Computed values

With vdW-DF-C09, we obtain for a neutral O interstitial in ilmenite-type MnSnO3 (space group R-3) (40-atom cell) a maximum local spin moment of 4.525 μ_B. Measurements on NiO (Fm-3m) find an ordered moment of 2 μB (for Ni, bulk). With DFT (LDA), we obtain for NiO (space group Fm-3m) (remark: not the ground state; doubtful) a maximum local spin moment of 0.001 μ_B. In the lab, NiTiO3 (R-3) shows an ordered moment of 2.25 μB (powder, for Ni, neutron diffraction). With AM05, we obtain for ilmenite NiTiO$_{3}$ a maximum local spin moment of 1.486 μ_B. Calculations on MgNiO2 (space group R-3m) with DFT-r2SCAN yield a maximum local spin moment of 1.648 μ_B. With PBE+D3, we obtain for a Cd-for-Al substitution (site 3 of 4) in trigonal ordered AlSe$_{0.75}$S$_{0.25}$ (space group P3m1, No. 156) (1/16 substitution) a maximum local spin moment of 0.125 μ_B. Calculations on neutral F at an interstitial site in cubic Ge$_{3}$N$_{4}$ (space group I$\bar{4}$3d, No. 220) (28-atom supercell) with DFT-PBEsol yield a maximum local spin moment of 0.090 μ_B. Calculations on trigonal Na$_{14}$Mn$_{2}$O$_{9}$ (space group P$\bar{3}$, No. 147) with LDA+U yield a maximum local spin moment of 4.445 μ_B. With RPBE, we obtain for an isolated sheet of HfTiV$_{2}$O$_{8}$ a maximum local spin moment of 1.010 μ_B. Calculations on orthorhombic TiNbO$_{4}$ (space group F222, No. 22) with HSE03 yield a maximum local spin moment of 0.444 μ_B. Calculations on a neutral Si vacancy (site 9 of 11) in GeSi11 (space group Cm) (36-atom cell) with DFT-HSE06 yield a maximum local spin moment of 0.202 μ_B. Calculations on an isolated sheet of orthorhombic CrSBr (space group Pmmn, No. 59) (2L) with rSCAN yield a maximum local spin moment of 3.045 μ_B. Calculations on a N-for-Se substitution in trigonal ZrSnS$_{3}$Se (space group P3m1, No. 156) (1/4 substitution) with r2SCAN+D3(BJ) (remark: doubtful) yield a maximum local spin moment of 0.606 μ_B. Calculations on a slab model of the (010) surface of NiCu$_{2}$ (t ≈ 11 Å, outermost Cu atoms replaced with Fe) with WC (remark: doubtful) yield a maximum local spin moment of 2.965 μ_B. Calculations on the (11-20) surface of NaCrSe2 (space group R-3m) (3.7 Å film) with DFT (LDA) yield a maximum local spin moment of 2.800 μ_B. With DFT-r2SCAN, we obtain for CaLa2RuO6 (space group R-3) a maximum local spin moment of 1.552 μ_B. Experimentally, YNiO3 (monoclinic distorted perovskite, insulating state, P21/c) has an ordered moment of 1.4 μB (powder, for Ni). With r2SCAN+rVV10, we obtain for orthorhombic YNiO$_{3}$ a maximum local spin moment of 0.961 μ_B. With DFT-PBE, we obtain for monoclinic Na$_{2}$CoFeF$_{6}$ (space group C2/m, No. 12) a maximum local spin moment of 3.484 μ_B. With PBE+D4, we obtain for an isolated sheet of tolbachite (CuCl$_{2}$) (2L) a maximum local spin moment of 0.526 μ_B. Calculations on MnIrBr6 (space group C2/c) with DFT-HSE06 yield a maximum local spin moment of 4.120 μ_B. With DFT-PBEsol, we obtain for a (10-10) film of NbN (about 10 Å thick, with Mo for the outermost Nb) (remark: doubtful) a maximum local spin moment of 0.872 μ_B. Calculations on filled skutterudite SrFe$_{4}$Sb$_{12}$ with revPBE yield a maximum local spin moment of 0.678 μ_B. With DFT-PBEsol, we obtain for a neutral vacancy on the Al sublattice (site 1 of 3) in monoclinic In$_{2}$GaAl$_{3}$N$_{6}$ (space group Cm, No. 8) (36-atom supercell) a maximum local spin moment of 0.435 μ_B. Calculations on a sheet of CdCl2-type CoCl2 (space group R-3m) (3 layers) with r2SCAN+rVV10 yield a maximum local spin moment of 2.603 μ_B. Calculations on a Ga-for-Ge substitution (site 2 of 2) in a sheet of GeAsSe (1/8 substitution) with DFT-PBEsol yield a maximum local spin moment of 0.056 μ_B. Measurements on CoAl2O4 (Fd-3m) find an ordered moment of 1.9 μB (spinel, for Co, 3 K, neutron powder diffraction). With DFT-r2SCAN, we obtain for CoAl$_{2}$O$_{4}$ spinel a maximum local spin moment of 2.432 μ_B. With DFT-PBE, we obtain for tetragonal V$_{2}$CoNiSi$_{2}$ (space group P$\bar{4}$m2, No. 115) a maximum local spin moment of 0.284 μ_B. Calculations on a Ga-for-Be substitution in hexagonal BeF$_{2}$ (space group P6$_{2}$22, No. 180) (1/9 substitution) with DFT-PBEsol (remark: doubtful) yield a maximum local spin moment of 0.160 μ_B. With DFT-PBE, we obtain for a Nb-for-Ge substitution (site 1 of 2) in tetragonal HfZrGe$_{2}$O$_{8}$ (space group I$\bar{4}$, No. 82) (1/4 substitution) (remark: doubtful) a maximum local spin moment of 0.668 μ_B. Calculations on an isolated sheet of Mn$_{2}$NiPtCl$_{8}$ with DFT-PBEsol (remark: not the ground state) yield a maximum local spin moment of 4.210 μ_B. Calculations on a sheet of CrSiTe3 with DFT-PBEsol yield a maximum local spin moment of 2.807 μ_B. With DFT-PBEsol, we obtain for a neutral vacancy on the N sublattice (site 3 of 4) in monoclinic Ge$_{2}$SiN$_{4}$ (space group Cc, No. 9) (28-atom supercell) a maximum local spin moment of 0.224 μ_B. Calculations on a Mo-for-Nb substitution in tetragonal PNbS$_{4}$ (space group I$\bar{4}$, No. 82) (1/8 substitution) with DFT-PBEsol yield a maximum local spin moment of 0.410 μ_B.